{"formula": "WMoS2Se2", "sg": "P3m1", "case": "at a pressure of 0.5 GPa", "xc": "GFN1-xTB (tight binding)", "hole mass (harmonic mean over directions) [m_e]": 0.648}
{"formula": "Ge4SSe2Te", "sg": "Pm", "case": "+4.5% uniaxial strain along [001]", "xc": "rev-vdW-DF2", "remark": "doubtful", "hole mass (harmonic mean over directions) [m_e]": 0.567}
{"formula": "MgCdCu4Si2Se8", "sg": "Pm", "case": "+1% biaxial strain parallel to (001)", "xc": "PBEsol", "hole mass (harmonic mean over directions) [m_e]": 0.271, "energy relative to the unstrained cell [meV/atom]": 1.436, "mean in-plane stress, positive in tension [GPa]": 1.091}
{"formula": "Ge2ZrTiO6", "sg": "I4mm", "xc": "WC", "hole mass (harmonic mean over directions) [m_e]": 0.614}
{"formula": "Ba2NF", "sg": "P-3m1", "case": "+4.5% biaxial strain parallel to (0001)", "xc": "PBE", "hole mass (harmonic mean over directions) [m_e]": 2.970, "energy relative to the unstrained cell [meV/atom]": 30.83, "mean in-plane stress, positive in tension [GPa]": 4.497}
{"formula": "schiavinatoite (BNbO4)", "case": "under +4.5% shear between [110] and [001]", "xc": "PBEsol", "remark": "doubtful: the k-points may have missed a band edge, or a crossing of bands", "hole mass (harmonic mean over directions) [m_e]": 1.956}
{"formula": "α-B", "sg": "R-3m", "case": "under +3.6% shear between [1-100] and [0001]", "xc": "WC", "hole mass (harmonic mean over directions) [m_e]": 0.280, "lab value": "unstrained B (β-rhombohedral, R-3m): hole mass = 1.8 m_e"}
{"formula": "Ge2N2O", "sg": "Cmc2_1", "case": "under uniaxial strain of -1.5% in the [001] direction, other dimensions fixed", "xc": "LDA+SOC", "hole mass (harmonic mean over directions) [m_e]": 1.899}
{"formula": "Pb2ZrSnO6", "sg": "P4/mmm", "xc": "TPSS", "remark": "doubtful", "hole mass (harmonic mean over directions) [m_e]": 1.613}
{"formula": "wurtzite CuCl", "sg": "P6_3mc", "case": "+1.6% strain applied along the [1-100] axis", "xc": "r2SCAN+D3(BJ)", "hole mass (harmonic mean over directions) [m_e]": 1.142, "energy relative to the unstrained cell [meV/atom]": 0.375, "uniaxial stress, positive in tension [GPa]": 0.390, "lab value": "unstrained CuCl (F-43m): hole mass = 2 m_e (experimental value from a literature table)"}
{"formula": "Cd2ZnSeTe2", "sg": "P3m1", "case": "+0.75% biaxial strain parallel to (0001)", "xc": "PBE", "hole mass (harmonic mean over directions) [m_e]": 0.155, "energy relative to the unstrained cell [meV/atom]": 0.756, "mean in-plane stress, positive in tension [GPa]": 0.500}
{"formula": "Y2SrTiO6", "sg": "R32", "xc": "r2SCAN", "remark": "doubtful", "hole mass (harmonic mean over directions) [m_e]": 2.225}
{"formula": "ScCu3In2O6", "sg": "C2/m", "case": "+1.5% uniaxial strain along [010]", "xc": "r2SCAN", "remark": "doubtful", "hole mass (harmonic mean over directions) [m_e]": 3.236}
{"formula": "TiOF2", "sg": "P4/mmm", "case": "at a pressure of 3 GPa", "xc": "PBE", "remark": "doubtful", "hole mass (harmonic mean over directions) [m_e]": 0.871}
{"formula": "MgZnO2", "sg": "R-3m", "case": "+2% biaxial strain parallel to (0001)", "xc": "WC", "remark": "doubtful", "hole mass (harmonic mean over directions) [m_e]": 1.573}
{"formula": "beta-Pb3P2O8", "case": "+3% equibiaxial strain in (11-20), other strain components zero", "xc": "rev-vdW-DF2", "remark": "doubtful", "hole mass (harmonic mean over directions) [m_e]": 1.686}